DFT results

Sn3Ge3N8 [Imm2]
functional: MACE-MPA-0 (machine-learned potential)
formation energy: 0.10 eV per atom

monoclinic AgHgSbS3 [Cc]
functional: PBEsol
formation energy: -0.18 eV per atom

cubic WO3 [Im-3]
functional: PBE
formation energy: -2.13 eV per atom
expt.: WO3 (monoclinic, P21/c): formation enthalpy -842.7 kJ/mol (298 K)

GaInO3 [R3]
functional: MACE-MPA-0 (machine-learned potential)
formation energy: -1.76 eV per atom

cubic ordered HgTe0.75Se0.25 [P-43m]
functional: revPBE+D3(BJ)
formation energy: -0.05 eV per atom

hexagonal TaWAs2Cl2 [P-6m2]
functional: r2SCAN+D3(BJ)
formation energy: -0.10 eV per atom

monoclinic ordered Sn0.5Si0.5O2 [C2]
functional: revPBE
remark: doubtful: it includes the strain energy of another functional's geometry
formation energy: -1.94 eV per atom

monoclinic ordered In0.875Ga0.125Te0.5Se0.5 [Pm]
functional: r2SCAN+D3(BJ)
formation energy: -0.52 eV per atom

rhombohedral SbFeO3 [R3m]
functional: vdW-DF-C09
remark: not the ground state; doubtful: it includes the strain energy of another functional's geometry
formation energy: -1.30 eV per atom

rhombohedral ordered Ge0.9Si0.1 [R3m]
functional: PBE
formation energy: 0.01 eV per atom

tetragonal MgLaLuO4 [I4mm]
functional: PBE
formation energy: -3.07 eV per atom

monoclinic Hf2TiNiSi8 [Pm]
functional: PET-OMat-S (machine-learned potential)
formation energy: -0.38 eV per atom

trigonal GeSb4S4 [P-3m1]
functional: PET-OMat-S (machine-learned potential)
remark: doubtful: it includes the strain energy of another functional's geometry
formation energy: -0.12 eV per atom

orthorhombic Cu2S [Cmcm]
functional: revPBE
remark: doubtful: it includes the strain energy of another functional's geometry
formation energy: -0.10 eV per atom
expt.: Cu2S (P21/c): formation enthalpy -81 kJ/mol (298 K, thermochemical tables)

cubic CoRu3Si8 [Pm-3m]
functional: PBE
formation energy: -0.30 eV per atom

orthorhombic CrVO4 [Cmmm]
functional: r2SCAN
remark: doubtful: it includes the strain energy of another functional's geometry
formation energy: -2.46 eV per atom